Task: estimate the rev-vdW-DF2 result for a sheet of hexagonal GeSb2Te4 (R-3m) (1 layer).
Answer: valence band maximum below the vacuum level 5.09 eV

Task: estimate the HSE06 hybrid DFT result for Mo substituting for V in CaV2O6 (C2/m) (25% Mo).
Answer: theoretical largest gap near EF 3.255 eV, theoretical HOMO-LUMO gap 0.854 eV, net magnetic moment of the simulation cell (spin only) 1 Bohr magnetons and highest spin moment of any atom 0.662 Bohr magnetons

Q: What does SevenNet-0 (machine-learned potential) give for a neutral Si-on-C antisite (next to 3 Si and 1 Ti) in TiSiC2 (P63mc) (32-atom cell, from the pure elements)?
A: The defect formation enthalpy ΔHf is 1.66 eV.

Q: What does HSE06@PBE give for a two-dimensional (2D) nanosheet of GeSb₄SnTe₈ (Cm) (1 layer)?
A: The theoretical energy gap is 0.53 eV.

Q: What does r2SCAN+rVV10 give for a neutral tellurium interstitial (Teᵢ) in Se₃TeW₂ (P3̄m1) (36-atom cell, from the pure elements) (remark: doubtful: it includes the strain energy of another functional's geometry)?
A: The defect formation enthalpy ΔHf is 1.93 eV.

Task: estimate the GGA-PBEsol result for an indium-on-germanium substitution (In_{Ge}) in tetragonal GeO₂ (12.5% In) (remark: doubtful).
Answer: theoretical largest gap near EF 1.490 eV
Experiment gives undoped GeO2 (rutile, P42/mnm) a band gap of 4.68 eV (10 K, optical absorption).

Task: estimate the GGA-PBEsol result for Al₃As₄Ga (P4̄3m).
Answer: theoretical energy gap 0.95 eV
In the lab, Ga0.25Al0.75As (alloy, F-43m) shows a band gap of 2.0 eV (300 K, indirect, Schottky barrier photoresponse).

Q: What does r2SCAN meta-GGA give for MoSi₆TaW (Fmm2)?
A: The cell length a is 4.571 Å, the b is 7.912 Å and the length of lattice vector c is 13.70 Å.